1. TiAsS in Immm, orthorhombic: r2SCAN mean Bader basin volume (Ti) 9.4 Å³, mean Bader basin volume (As) 20.6 Å³, mean Bader basin volume (S) 20.5 Å³
2. GaAl3N4 (gallium aluminum nitride) in P-43m, cubic: GW (G0W0 from r²SCAN) computed band gap 5.31 eV; vs expt.: GaAl3N4 (alloy, P63mc): band gap = 5.2 eV (film, doped, 295 K, photoluminescence)
3. K6H4S in Cmcm, orthorhombic: r²SCAN+rVV10 shifted to the HSE06 gap refractive index at 589 nm (along a) 1.70, refractive index at 589 nm (along b) 1.74, refractive index at 589 nm (along c) 1.72
4. La3BiN (lanthanum bismuth nitride) in Pm-3m, cubic: r²SCAN+rVV10 absorption of a small sphere in water (400 to 700 nm) 18 μm²/μm³, absorption of a small sphere in water (700 to 1350 nm) 12 μm²/μm³